{"formula": "Cu3Nb2O8(001) surface", "sg": "P-1", "case": "t_film = 17.3 Å", "xc": "r2SCAN+D3(BJ)", "remark": "not the ground state", "IP [eV]": 7.54}
{"formula": "HfZr2MoC4", "sg": "R3m", "case": "neutral Hf-on-Zr antisite (site 1 of 2), 32-atom cell", "xc": "r2SCAN", "remark": "doubtful: the cell's symmetry or starting geometry may have kept it from a lower structure", "maximum host-atom displacement [angstrom]": 0.015}
{"formula": "ZnInAsSe", "sg": "R3m", "xc": "PET-OMat-S (machine-learned potential)", "volume [Å^3/atom]": 26.9}
{"formula": "α-AgGaO2", "sg": "R-3m", "case": "Sb_Ga, sublattice concentration 1/7", "xc": "HSE06", "remark": "doubtful: it includes the strain energy of another functional's geometry", "energy of substitution [eV]": 3.56}
{"formula": "Ba4GeTeBr2", "sg": "P2/m", "xc": "SG4", "computed band gap [eV]": 0.00}
{"formula": "CaRhGeSi2", "sg": "I4mm", "case": "(100) surface, 4.2 Å film", "xc": "r2SCAN", "mean nearest-neighbor separation [angstrom]": 2.532, "slab thickness between the outermost nuclei [angstrom]": 2.183, "shortest interatomic distance [angstrom]": 2.346}
{"formula": "Fe2PdNi2(100) surface", "sg": "P4/mbm", "case": "t_film = 13.5 Å", "xc": "r2SCAN", "electron work function [eV]": 4.26}
{"formula": "BaFeS2O8", "sg": "P-3", "xc": "PBEsol+DMFT", "maximum dynamically screened moment of a d shell in the paramagnetic state [Bohr magnetons]": 3.864, "max. d-shell μ_inst [Bohr magnetons]": 3.882}
{"formula": "full-Heusler TiRu2Si(110) surface", "case": "t_film = 14.7 Å", "measured": "bulk TiRu2Si (Fm-3m): band gap = 0.24 eV (polycrystal)", "xc": "HSE06", "computed band gap [eV]": 0.00}
{"formula": "Ni3PtAg2Cu2Al8", "sg": "Fmm2", "xc": "PBEsol", "N(E) within ~0.4 eV of EF [states/eV per atom]": 0.304, "alloy formation enthalpy from the Pmm2 parent compounds Pt2AgCuAl4 and Ni2AgCuAl4 [meV/atom]": -5.130}
{"formula": "Mn2PdPtTe8", "sg": "C2/m", "xc": "r2SCAN", "remark": "doubtful: it includes the strain energy of another functional's geometry", "alloy formation enthalpy from the P2/m parent compounds MnPdTe4 and MnPtTe4 [meV/atom]": 0.006}
{"formula": "ScZrZn2(010) surface", "sg": "Cmcm", "case": "t_film = 14.0 Å", "xc": "BEEF-vdW", "remark": "doubtful: it includes the strain energy of another functional's geometry", "E_surf [J/m²]": 1.50}
{"formula": "Ag12InSn3", "sg": "P4/mmm", "case": "neutral Sn interstitial, 32-atom cell, from the pure elements", "xc": "MS-PBEl", "remark": "doubtful: it includes the strain energy of another functional's geometry", "energy of formation [eV]": 2.58}
{"formula": "2H-SnS2", "sg": "P-3m1", "case": "two-dimensional structure, 5 layers thick", "xc": "PBEsol+D3(BJ)", "reciprocal of the direction-averaged inverse hole effective mass [m₀]": 2.656}
{"formula": "Cu2InAlSe4(100) surface", "sg": "I-42m", "case": "t_film = 5.7 Å", "xc": "PBEsol", "mean nearest-neighbor separation [angstrom]": 2.376, "slab thickness between the outermost nuclei [angstrom]": 5.412, "shortest interatomic distance [angstrom]": 2.277}
{"formula": "TaRuNi4", "sg": "F-43m", "case": "V_Ni^{0}, 24-atom supercell, elemental reference states", "xc": "MACE-MPA-0 (machine-learned potential)", "energy of formation [eV]": 1.29}
{"formula": "MgZr3C2", "sg": "P6_3/mmc", "case": "V_Mg^{0}, cell size N_atoms = 36", "xc": "r2SCAN", "N(E) within ~0.4 eV of EF [states/eV per atom]": 0.496}
{"formula": "Cr3MnGa2", "sg": "P4mm", "case": "Cr_Mn^{0}, cell size N_atoms = 24", "xc": "rMS-RPBEl", "N(E) within ~0.4 eV of EF [states/eV per atom]": 0.725}
{"formula": "Ta4NiP(101) surface", "sg": "P4/mcc", "case": "t_film = 3.8 Å", "xc": "HSE06", "remark": "doubtful: it includes the strain energy of another functional's geometry", "E_surf [J/m²]": 2.50}
{"formula": "BiSbSeTe2", "sg": "Cm", "case": "sheet, 1 layer", "xc": "r2SCAN+D3(BJ)", "IP [eV]": 5.23}
{"formula": "VZn3Pt5", "sg": "Imm2", "xc": "MACE-MPA-0 (machine-learned potential)", "remark": "doubtful: the cell and its end members may not have kept one structure", "alloy formation enthalpy from the I4/mmm parent compounds VZn8 and VPt8 [meV/atom]": -259.4}
{"formula": "V3AlN", "sg": "Cmcm", "xc": "PBEsol+DMFT", "maximum dynamically screened moment of a d shell in the paramagnetic state [Bohr magnetons]": 0.268, "max. d-shell μ_inst [Bohr magnetons]": 1.863, "quasiparticle mass renormalization": 1.359}
{"formula": "Ba2Ag4Sn3Ge", "sg": "P-4m2", "case": "Ag_Sn^{0} (4-fold site), cell size N_atoms = 30", "xc": "rev-vdW-DF2", "N(E) within ~0.4 eV of EF [states/eV per atom]": 0.472}
{"formula": "SrSc2O4", "sg": "Cmcm", "case": "V_Sc^{0}, cell size N_atoms = 42", "xc": "LDA", "net spin magnetization integrated over the cell [Bohr magnetons]": 3, "maximum local spin moment [Bohr magnetons]": 0.700}